At the r²SCAN level, Ba2BiInSe5 (space group Cmc21) shows a unit-cell edge length a of 4.342 Å, a lattice constant b of 19.302 Å and a length of lattice vector c of 13.350 Å. Experimentally, it has a = 4.328, b = 19.117, c = 13.181 Å (293 K, diffraction, on the paper's own axes).
At the revPBE+D3 level, Pb4V2O21Se6 (space group Fdd2, orthorhombic) (remark: D3 may have made this false) shows a unit-cell edge length a of 12.517 Å, a lattice constant b of 25.321 Å and a length of lattice vector c of 13.129 Å. Experiment gives it a = 12.215, b = 25.029 Å (single crystal, 296 K, single-crystal X-ray diffraction, on the paper's own axes).
According to revPBE, antifluorite Na2O has a unit-cell edge length a of 5.677 Å. In the lab, Na2O (Fm-3m) shows a = 5.56 Å (fcc, 298 K).
According to RPBE, In2BP3O12 (space group P63/m, hexagonal) has a unit-cell edge length a of 8.414 Å and a length of lattice vector c of 7.999 Å. As measured, it has a = 8.17, c = 7.737 Å (293 K, diffraction).
According to r2SCAN+rVV10, AlCr2C MAX phase has a unit-cell edge length a of 2.845 Å and a length of lattice vector c of 12.768 Å. Experimentally, it has a = 2.86, c = 12.8 Å.
At the LAK level, orthorhombic MnEuO3 shows a unit-cell edge length a of 5.484 Å, a lattice constant b of 7.762 Å and a length of lattice vector c of 5.459 Å. Measurements on it find a = 5.866, b = 7.448, c = 5.34 Å (diffraction, on the paper's own axes).
At the r2SCAN0 level, lawrencite (FeCl2) (space group R-3m) shows a unit-cell edge length a of 3.600 Å and a length of lattice vector c of 18.271 Å. Experiment gives it a = 3.579 Å (CdCl2 type).
At the vdW-DF2 level, Rh3Ti (space group Pm-3m, cubic) shows a unit-cell edge length a of 3.947 Å. In the lab, it shows a = 3.815 Å (77.5 to 80 at% Rh, annealed 600 to 1630 C).
According to HSE06, Ti3Na2O7 (space group P21/m, monoclinic) has a unit-cell edge length a of 8.576 Å, a lattice constant b of 3.775 Å, a length of lattice vector c of 9.126 Å and an interaxial angle β of 101.64 degrees.
At the LAK level, Heusler SnHfRu2 shows a unit-cell edge length a of 6.484 Å.
According to HSE06, orthorhombic perovskite ZrSrO3 (space group Pnma, orthorhombic) has a unit-cell edge length a of 5.827 Å, a lattice constant b of 8.193 Å and a length of lattice vector c of 5.779 Å. In experiments on it, a = 5.811, b = 8.196, c = 5.791 Å (diffraction, on the paper's own axes).
At the PBEsol level, claudetite (As2O3) shows a unit-cell edge length a of 4.515 Å, a lattice constant b of 12.830 Å, a length of lattice vector c of 6.728 Å and an interaxial angle β of 126.27 degrees. As measured, it has a = 4.546, b = 13.001 Å (X-ray diffraction, on the paper's own axes).
At the LAK level, AlH3 (space group R-3c, rhombohedral) shows a unit-cell edge length a of 4.537 Å and a length of lattice vector c of 11.768 Å. Experimentally, AlH3 (R-3c) has a = 4.449, c = 11.804 Å (α).
At the r2SCAN+rVV10 level, CsGeI3 (space group R3m, rhombohedral) shows a unit-cell edge length a of 8.322 Å and a length of lattice vector c of 10.510 Å. As measured, CsGeI3 (R3m) has a = 8.358, c = 10.61 Å (293 K, diffraction).
According to vdW-DF3-opt2, anti-ReO3 Cu3N has a unit-cell edge length a of 3.803 Å. As measured, Cu3N (Pm-3m) has a = 3.8 Å (cubic).
At the PBEsol level, corundum-type Nb2Mg4O9 shows a unit-cell edge length a of 5.161 Å and a length of lattice vector c of 13.984 Å. Measurements on it find a = 5.171 Å (Nb2Mn4O9 type).
According to r2SCAN0, CdGdCsSe3 (space group Cmcm, orthorhombic) has a unit-cell edge length a of 4.311 Å, a lattice constant b of 16.055 Å and a length of lattice vector c of 11.260 Å. Measurements on it find a = 4.278, b = 15.832, c = 11.155 Å (153 K, diffraction, on the paper's own axes).
At the HSEsol level, A15 V3Si (space group Pm-3n) shows a unit-cell edge length a of 4.621 Å. Experimentally, it has a = 4.722 Å (A15).
According to r²SCAN, Ti5Ge3 (space group P63/mcm, hexagonal) has a unit-cell edge length a of 7.566 Å and a length of lattice vector c of 5.207 Å. In experiments on Ti5Ge3 (P63/mcm), a = 7.556, c = 5.223 Å (polycrystal, powder XRD).
According to PBE+D3, VAgK2S4 (space group Fddd, orthorhombic) has a unit-cell edge length a of 5.735 Å, a lattice constant b of 12.731 Å and a length of lattice vector c of 21.846 Å. In experiments on it, a = 5.807, b = 12.939, c = 22.296 Å (diffraction, on the paper's own axes).
At the revPBE+D3 level, kagome-staircase V2Ni3O8 (remark: D3 may have made this false) shows a unit-cell edge length a of 5.891 Å, a lattice constant b of 11.424 Å and a length of lattice vector c of 8.197 Å. As measured, it has a = 5.934, b = 11.383, c = 8.238 Å (299 K, diffraction, on the paper's own axes).
According to optB86b-vdW, Sc2Cu2Sr3O5S2 (space group I4/mmm, tetragonal) has a unit-cell edge length a of 4.070 Å and a length of lattice vector c of 25.735 Å. Experiment gives it a = 4.076, c = 25.985 Å (diffraction).
According to r2SCANh, rock-salt LaS has a unit-cell edge length a of 5.881 Å. As measured, LaS (Fm-3m) has a = 5.84 Å (rock-salt).
At the B3LYP level, hambergite (Be2BO4H) shows a unit-cell edge length a of 4.441 Å, a lattice constant b of 9.916 Å and a length of lattice vector c of 12.288 Å. In experiments on Be2BO4H (Pbca), a = 4.434, b = 9.754, c = 12.231 Å (diffraction, on the paper's own axes).
At the r²SCAN level, ThOTe (space group P4/nmm, tetragonal) (remark: it relaxed far from the starting structure) shows a unit-cell edge length a of 4.041 Å and a length of lattice vector c of 8.969 Å. Experiment gives it a = 4.118, c = 7.549 Å (PbFCl type).
According to r2SCAN+rVV10, bcc K has a unit-cell edge length a of 5.306 Å. In the lab, it shows a = 5.33 Å (bcc, 300 K).
At the PBE+D3 level, grossite (Al4CaO7) shows a unit-cell edge length a of 12.855 Å, a lattice constant b of 8.906 Å, a length of lattice vector c of 5.460 Å and an interaxial angle β of 106.05 degrees. Experiment gives it a = 12.886, b = 8.883, c = 5.442 Å (295 K, powder X-ray diffraction, on the paper's own axes).
According to B3LYP, cubic SiP2O7 (space group Pa-3, cubic) has a unit-cell edge length a of 7.705 Å. In experiments on SiP2O7 (Pa-3), a = 7.48 Å (K6_1 type).
At the revPBE+D3 level, Fe2Se3O9 (space group P63/m, hexagonal) (remark: D3 may have made this false) shows a unit-cell edge length a of 7.849 Å and a length of lattice vector c of 7.432 Å. Measurements on it find a = 7.872, c = 7.326 Å (single crystal, single-crystal X-ray diffraction).
At the r2SCAN0 level, Li2MoO6Te (space group P21/c, monoclinic) shows a unit-cell edge length a of 5.350 Å, a lattice constant b of 12.995 Å, a length of lattice vector c of 8.372 Å and an interaxial angle β of 124.50 degrees.
At the r²SCAN level, NbCuK2S4 (space group Fddd, orthorhombic) shows a unit-cell edge length a of 5.544 Å, a lattice constant b of 13.189 Å and a length of lattice vector c of 23.213 Å. Measurements on it find a = 5.585, b = 13.132, c = 23.126 Å (diffraction, on the paper's own axes).
At the MS2 level, K2SiO3 (space group P21/c, monoclinic) shows a unit-cell edge length a of 6.263 Å, a lattice constant b of 12.819 Å, a length of lattice vector c of 15.724 Å and an interaxial angle β of 107.30 degrees.